Compound & Space group & Case & Method & Remark & Result & measured \\
\hline
InSn & C2/m & (010) surface, 6.8 Å film & PBEsol & - & ⟨dNN⟩ 3.112 Å; film thickness (nucleus to nucleus) 4.661 Å; shortest interatomic distance 3.058 Å & - \\
Si5CGe4(100) slab & Imm2 & 5.6-Å-thick slab & PBEsol & - & surface formation energy 1.07 J m⁻² & - \\
NbMoN2 & Pmm2 & - & PW91 & - & density of states within about 0.4 eV of the Fermi energy 0.400 states/eV per atom & - \\
Sn3ZnO4 & Pmm2 & - & MACE-MPA-0+D3(BJ) (machine-learned potential) & - & min. optical phonon freq. at Γ (imag. as negative) 61.91 cm^-1 & - \\
MoRu & P-6m2 & Cu_Ru defect, 1 out of 18 & PBE & - & lattice parameter a 2.761 Å; lattice parameter c 4.447 Å; average bond length at the dopant site (12 nearest neighbors) 2.757 Å; relative change in volume per atom -0.243 % & - \\
HfZr2TiO8 & I-4 & neutral Zr vacancy (4-fold site), 24-atom cell, from the pure elements & r²SCAN & - & E_form 17.33 eV & - \\
cuprite (cuprous oxide) & - & (111) face, 9.7-Å-thick slab & r²SCAN & - & computed minimum direct band gap 0.704 eV & bulk Cu2O (Pn-3m): band gap 2.2 eV (0 K) \\
fcc ruthenium & - & - & PBE & - & density of states within about 0.2 eV of the Fermi energy 1.113 states/eV per atom; mean magnitude of the group velocity on the Fermi surface 6.641 10⁵ m/s & - \\
LaMnSi2 & Cmcm & neutral Si vacancy (3-fold site), 32-atom cell & PBEsol & - & density of states within about 0.4 eV of the Fermi energy 0.584 states/eV per atom; spin polarization near the Fermi level -22.06 %; total spin magnetic moment of the cell 14.53 Bohr magnetons; largest local spin magnetic moment μ_spin 1.791 Bohr magnetons & - \\
Ge7Si9 & Pm & P substituting for Si (site 5 of 9), 1 in 18 & PBE & doubtful: it includes the strain energy of another functional's geometry & ΔE_sub 0.34 eV & - \\
TiCoSi & Pnma & (100) surface, 6.1 Å film & r²SCAN & - & work function 4.70 eV & - \\
dhcp aluminum & - & N_i⁰ defect, 48-site supercell, all Δμ = 0 relative to the elemental phases & MACE-MPA-0 (machine-learned potential) & - & E_form -1.19 eV & - \\
ordered Ge1.5SnSi0.5N4 & R-3m & - & PBE & - & cell volume per atom 11.0 Å³/atom & - \\
Mg2PbO4 & Fd-3m & - & LDA & - & cell volume per atom 11.6 Å³/atom & - \\
B2 iron rhodium & Pm-3m & - & PBEsol & - & net magnetization 2.12 μB per atom & saturation moment per atom 1.85 μB (CsCl-type, polycrystal, 52.0 at.% Rh; high-temperature ferromagnetic phase, extrapolated to 0 K, magnetization) \\
ordered Hf0.5Ti0.5N(100) slab & P4/nmm & 6.3-Å-thick slab & PET-OMAD-S (machine-learned potential) & - & surface formation energy 2.85 J m⁻² & - \\
InAl3As4 & Amm2 & - & r²SCAN & - & electron effective mass m* 0.31 m0 & - \\
AlB2-type molybdenum diboride & - & - & PBEsol & - & ΔEf -0.34 eV atom⁻¹ & formation enthalpy -96.3 kJ/mol (hexagonal, 298 K) \\
MgZn5O6 & P3m1 & V_O⁰ defect (site 1 of 6), 36-atom host supercell & PBE & - & average outward breathing displacement of the defect's nearest neighbours -0.197 Å; greatest distance moved by any host atom 0.279 Å & - \\
CoFe & Cmme & - & MACE-MPA-0 (machine-learned potential) & - & cell volume per atom 11.6 Å³/atom & CoFe (Pm-3m): volume 11.66 Å³/atom (diffraction) \\
SrCrO4 & P21/c & (001) surface, 3.4 Å film & PBEsol & doubtful & surface formation energy 0.33 J m⁻² & - \\
zinc silicon nitride(11-20) slab & P3m1 & 4.6-Å-thick slab & PBE & - & VBM depth below vacuum 5.57 eV & - \\
zinc-blende Si0.5Ge0.5 & F-43m & - & PET-OMat-S (machine-learned potential) & - & shear modulus (VRH average) 53.16 GPa; E_VRH 128.1 GPa; ΔH_mix from the Fd-3m end members Ge and Si 25.58 meV/atom; Poisson's ratio from the Hill-averaged bulk and shear moduli 0.205; polycrystalline longitudinal elastic wave velocity vl 6.133 km/s; polycrystalline transverse sound velocity 3.736 km/s & - \\
Cd2Zn2S3Te & P3m1 & (11-20) surface, 8.1 Å film & PET-OMAD-S+D3(BJ) (machine-learned potential) & - & surface formation energy 0.43 J m⁻² & - \\